Computed values

Calculations on CaCoGa3 (space group #62) with r²SCAN yield an atomic volume of 17.6 A^3/atom. With r²SCAN, we obtain for Ba2Cu5Al5 (space group #38) a bulk modulus of 70 GPa. With r2SCAN+U, we obtain for Bi2CoSnO6 (space group #14) a C44 of 82.6 GPa, a C55 of 70.7 GPa, a C66 of 41.9 GPa, a C15 of 3.5 GPa, a C25 of 2.5 GPa and a C35 of 2.8 GPa. Calculations on Na3La2PrTe6 (space group C2/m) with r2SCAN+rVV10 (remark: 4f levels left out) yield an E_hull of 0.0 meV/atom, a ρ_calc of 5.12 g/cm³ and a DFT+SOC formation energy of -1.610 eV per atom. Calculations on La2OSe2 (space group #72) with HSE yield a calculated smallest direct gap of 1.82 eV, a calculated band gap in the presence of spin-orbit coupling of 1.39 eV and a calculated SOC-corrected minimum direct gap of 1.78 eV. With r²SCAN, we obtain for PdIn4 (space group P4/mmm) a bulk modulus of 59 GPa. With r2SCAN+rVV10, we obtain for C6H7CdI2NO (space group P-1) an atomic volume of 14.8 A^3/atom. Experimentally, it has a volume of 15.22 Å³/atom (293 K, diffraction). With HSE, we obtain for Na7O2(PO4) (space group Ibam) a calculated smallest direct gap of 3.08 eV and a calculated band gap in the presence of spin-orbit coupling of 2.97 eV. Calculations on MnAl2Te4 (space group I-4) with r2SCAN+rVV10 yield a C11 of 47.2 GPa, a C12 of 22.0 GPa, a C13 of 27.8 GPa, a C33 of 49.7 GPa, a C44 of 25.9 GPa and a C66 of 21.8 GPa. With r2SCAN+rVV10, we obtain for EuTe (space group Pm-3m) an electron occupation of the 5d subshell per europium atom of 1.4, an electron occupation of the 4f subshell per europium atom of 6.9, a normalized first moment of the occupied Eu 4f projected density of states about E_F of -0.38 eV, an electron occupation of the 5s subshell per tellurium atom of 1.6, a normalized first moment of the occupied Te 5s projected density of states about E_F of -11.38 eV and an electron occupation of the 5p subshell per tellurium atom of 4.5. Calculations on Ba2GaTaO6 (space group #166) with r²SCAN yield a bulk modulus of 140 GPa. Calculations on SrZnGe3 (space group #107) with r²SCAN yield a mean Bader effective charge Q_B of Sr of 1.42 e, a mean Bader effective charge Q_B of Zn of 0.03 e and a mean Bader effective charge Q_B of Ge of -0.48 e. Calculations on Rh2FeGe (space group I4/mmm) with r²SCAN yield a shear modulus of 80.7 GPa, a Young's modulus of elasticity of 216 GPa, a Poisson ratio (ν) of 0.34, a ρ_calc of 10.3 g/cm³, a bulk modulus of 221 GPa and an A_U of 0.69. With r²SCAN, we obtain for MgB2C2 (space group #64) a C44 of 42.2 GPa, a C55 of 36.3 GPa and a C66 of 243 GPa. Calculations on antiperovskite Ba3SnO with r2SCAN+rVV10 yield an electron occupation of the 2p subshell per oxygen atom of 5.3 and a normalized first moment of the occupied O 2p projected density of states about E_F of -3.85 eV. Calculations on LaAg4Zn2 (space group #139) with r²SCAN yield an EFG V_zz (Zn) of 0.62 ×10²¹ V/m², a Zn-site field-gradient asymmetry parameter of 0.00, a magnitude of C_Q(Zn) of 1.83 MHz and a highest pure quadrupole resonance frequency of zinc of 0.548 MHz. Calculations on K6Cl5F (space group #12) with r2SCAN+rVV10 yield a d_NN(K–F) of 2.82 Å and a d_NN(K–Cl) of 3.03 Å. Calculations on CaSn (space group #139) with r²SCAN yield a DOS at E_F with SOC of 0.34 per eV per atom. With r2SCAN+rVV10, we obtain for C15H15FN4O2S2 (space group #2) a ΔH_f of -0.13 eV per atom. With r²SCAN, we obtain for BaInGa (space group #129) a ΔH_f of -0.54 eV per atom. Calculations on 4H-BaMnO3 with r2SCAN+U yield a mean Bader effective charge Q_B of Ba of 1.61 e, a mean Bader effective charge Q_B of Mn of 1.96 e and a mean Bader effective charge Q_B of O of -1.19 e. With r2SCAN+rVV10, we obtain for C22H16Ag4N14O12 (space group #2) an electron effective mass along the a axis of 1.7 m0. With r2SCAN+rVV10, we obtain for RbCeCdS3 (space group #63) a ΔH_f of -1.65 eV per atom. With r²SCAN, we obtain for YMg2Al (space group #123) (remark: metallic, and in good metals electrons carry most of the heat) a B/G ratio of 1.70, a longitudinal speed of sound of 5.64 km s⁻¹, a transverse elastic wave velocity v_t of 3.24 km s⁻¹, a mean sound velocity v_m of 3.60 km s⁻¹, a Debye temperature θ_D of 377 K and a κ_ph,min of 0.84 W/mK.